DFT results

Ga3PSb2 (Imm2) was studied in LDA, where its theoretical smallest direct gap equals 0.227 eV.

CNbTa (P3m1) was studied in r2SCAN, where its B0 equals 252 GPa.

AlGa2N3 (P3m1) was studied in AM05, where its electron effective mass equals 0.21 m₀.

Within LDA, zinc-blende BeSe (F-43m) (remark: without LO-TO splitting) is found to have a highest Γ-point phonon frequency of 523 cm-1. In the lab, BeSe (F-43m) shows a highest zone-centre phonon of 501 cm⁻¹ (film, Raman scattering).

Within SCAN, ordered Cd0.5Zn0.5S (P-4m2) (biaxially strained by +2.4% in the (001) plane) is found to have a theoretical E_gap of 1.89 eV.

Within PBEsol+D3(BJ), oldhamite (CaS) is found to have a V/N of 21.7 Å^3/atom. As measured, it has a volume of 23.03 Å³/atom (diffraction).

Ba4OSe3 (Pm-3m) was studied in PBEsol, where its directional harmonic mean hole mass ⟨1/mh*⟩⁻¹ equals 1.168 m₀, its G_Hill equals 25.01 GPa, its E_VRH equals 63.03 GPa, its maximum zone-centre phonon frequency ω_max of the modelled cell equals 144.5 cm-1, its Voigt-Reuss-Hill Poisson ratio ν_VRH equals 0.260 and its longitudinal wave speed cL in a polycrystal equals 3.879 km/s.

Within SCAN, HfN2Sc (P4/mmm) (remark: doubtful: it includes the strain energy of another functional's geometry) is found to have an E_mix (ref. HfN and ScN, both Fm-3m) of -78.57 meV atom⁻¹.

hcp Mg (P63/mmc) was studied in PBEsol, where its Debye temperature (elastic) equals 387.7 K. As measured, it has a Debye temperature of 330 K (hcp, 298 K, calorimetric).

hcp Re (biaxially strained by -1.5% in the (10-10) plane) was studied in EAM (force field), where its strain energy equals 13.63 meV atom⁻¹ and its average in-plane stress (tensile positive) equals -10.02 GPa.

LiPN2 (I-42d) (+2% uniaxial strain along [100]) was studied in HSE06@PBE, where its theoretical smallest direct gap equals 6.013 eV.

L12 LaPd3 (Pm-3m) (-3.6% biaxial strain in the (001) plane) was studied in r2SCAN (remark: without LO-TO splitting), where its highest Γ-point phonon frequency equals 170 cm-1.